At the PBE0 level, InGaAlSb3 [P3m1] shows a theoretical direct gap Eg,dir of 1.033 eV. According to LDA, Na5H4F [R-3m] (under biaxial strain of -0.5% in the (0001) plane) has a theoretical direct gap Eg,dir of 4.017 eV. At the PBE0 level, CdSn3O4 [I4mm] (at 8 GPa) shows a theoretical direct gap Eg,dir of 2.296 eV. According to HSE06, α-V2O5 [Pmmn] (+0.75% shear strain between [010] and [001]) (remark: doubtful: it relaxed to a cell whose proportions differ from the given one's by over 8%) has a theoretical direct gap Eg,dir of 4.021 eV, a strain-induced change in total energy of 0.055 meV per atom and a shear component of the stress tensor of 0.158 GPa. In the lab, unstrained V2O5 (Pmmn) shows a smallest direct gap of 2.3 eV (powder, diffuse reflectance). At the HSE06 level, Ba3Zn2O5 [Immm] shows a theoretical direct gap Eg,dir of 1.550 eV. According to r²SCAN, Na2O8IBr [I-4m2] has a theoretical direct gap Eg,dir of 2.818 eV. According to HSE06, SrTiN2O8 [C2/c] (-3.6% biaxial strain in the (100) plane) has a theoretical direct gap Eg,dir of 3.829 eV. At the vdW-DF-cx level, C8H8OS2 [P-1] (under biaxial strain of +1.5% in the (001) plane) shows a theoretical direct gap Eg,dir of 2.107 eV. At the HISS level, n-butane (C4H10) (under 2 GPa pressure) shows a theoretical direct gap Eg,dir of 9.689 eV. At the DSH level, ordered inverse spinel Zn2TiO4 (under biaxial strain of +1.5% in the (001) plane) shows a theoretical direct gap Eg,dir of 5.410 eV. As measured, unstrained Zn2TiO4 (cubic inverse spinel, Fd-3m) has an optical gap of 3.44 eV (direct Tauc plot, phase assigned within multiphase powder, diffuse reflectance Tauc plot). According to PBEsol, In3AlO6 [R3] (at 9 GPa) has a theoretical direct gap Eg,dir of 2.117 eV. According to HSE06, Ti4Co3IrSb4 [P-43m] has a theoretical direct gap Eg,dir of 1.133 eV and a median energy of optical transitions of 4.077 eV. According to HSE06, Ga3Al2AsNP3 [C222_1] has a theoretical direct gap Eg,dir of 1.923 eV. At the HSE12 level, Na4BaAs2 [R-3m] (under biaxial strain of +2% in the (10-10) plane) shows a theoretical direct gap Eg,dir of 1.280 eV. According to GW (G0W0 from r2SCAN), ordered In0.4Al0.6N [C2/m] (under biaxial strain of +1% in the (001) plane) has a theoretical direct gap Eg,dir of 3.277 eV. At the evGW0@PBEsol level, Ir4P4Se3S [R3] shows a theoretical direct gap Eg,dir of 2.692 eV.